AgAlSiSe4 [No. 82] (under uniaxial strain of +2% in the [001] direction) was studied in r²SCAN, where its a equals 5.774 Å, its cell parameter along the c axis equals 10.43 Å, its D_calc equals 4.573 g/cc, its mean nearest-neighbor separation equals 2.362 Å, its minimum first-shell distance around Si equals 2.293 Å and its longest Si–X distance (X = first-shell neighbor) equals 2.293 Å. La2AsTe [No. 123] was studied in r²SCAN, where its bulk modulus B_0 equals 65 GPa. Cs2KInI4 (cesium potassium indium iodide) [No. 10] was studied in PET-OMat-S+D3(BJ) (machine-learned potential) (remark: without LO-TO splitting), where its highest optical phonon frequency at Γ equals 106 cm^-1. In2B3Sb5 [R3m] was studied in PBEsol (remark: doubtful), where its density of states within about 0.2 eV of the Fermi energy equals 0.379 states/eV per atom. Ti3WO8 (titanium tungsten oxide) [No. 71] was studied in r²SCAN, where its lowest optical-branch frequency at the BZ center (negative for an imaginary mode) equals 111.0 cm^-1. Within LDA, ordered Sn0.5Si0.5P [No. 122] is found to have a density of states within about 0.2 eV of the Fermi energy of 0.143 states/eV per atom. the Re-Fe-In compound ReFe2In [No. 225] was studied in PBEsol+DMFT, where its long-time d-shell moment in the paramagnet (maximum over sites) equals 1.250 μ_B, its maximum instantaneous local moment of a d shell equals 2.057 μ_B and its ratio of the quasiparticle effective mass to the band mass equals 3.251. Within HSE06, high-temperature hexagonal BaAl2O4 is found to have an atomic volume of 15 A^3/atom. In experiments on BaAl2O4 (P6322), the volume is 14.82 Å³/atom (diffraction).